Calculated properties

SrAuP in P-6m2 by r2SCAN (remark: without LO-TO splitting) → highest Γ-point phonon frequency 217 1/cm
GaBr2I in C2/m, at 1 GPa by rVV10 (remark: without LO-TO splitting) → highest Γ-point phonon frequency 290 1/cm
MgBePH in P3m1 by HSE06 (remark: without LO-TO splitting) → highest Γ-point phonon frequency 1534 1/cm
magnesium germanium phosphide (MgGeP2) in P-4m2, -0.5% uniaxial strain along [100] by r2SCAN (remark: without LO-TO splitting) → highest Γ-point phonon frequency 394 1/cm
LuAg2GaS4 in I-4 by MACE-MPA-0 (machine-learned potential) (remark: without LO-TO splitting) → highest Γ-point phonon frequency 324 1/cm
PbBrI in P21/m, +2% biaxial strain in the (100) plane by rVV10 (remark: without LO-TO splitting) → highest Γ-point phonon frequency 115 1/cm
CdI2-type vanadium ditelluride by LDA (remark: doubtful; without LO-TO splitting) → highest Γ-point phonon frequency 292 1/cm
Ba2SrNP in P4/mmm by LDA (remark: without LO-TO splitting) → highest Γ-point phonon frequency 215 1/cm
zinc(II) oxide (ZnO) in P3m1, +1.2% biaxial strain in the (0001) plane by PET-OMat-S (machine-learned potential) (remark: without LO-TO splitting) → highest Γ-point phonon frequency 512 1/cm [expt.: ZnO (P63mc): highest zone-centre phonon = 552 cm⁻¹ (the silent B1 mode, at 10 K, by inelastic neutron scattering, on a single crystal)]
ordered MgBiS2Br0.5Cl0.5 in Cm by HSE06 (remark: without LO-TO splitting) → highest Γ-point phonon frequency 328 1/cm
Ni3In in P63/mmc, -1.6% uniaxial strain along [1-100] by r2SCAN (remark: without LO-TO splitting) → highest Γ-point phonon frequency 268 1/cm
beta-magnesium silicide, +1% biaxial strain in the (111) plane by N12 (remark: without LO-TO splitting) → highest Γ-point phonon frequency 310 1/cm [expt.: unstrained Mg2Si (Fm-3m): highest zone-centre phonon = 267 cm⁻¹ (at 300 K)]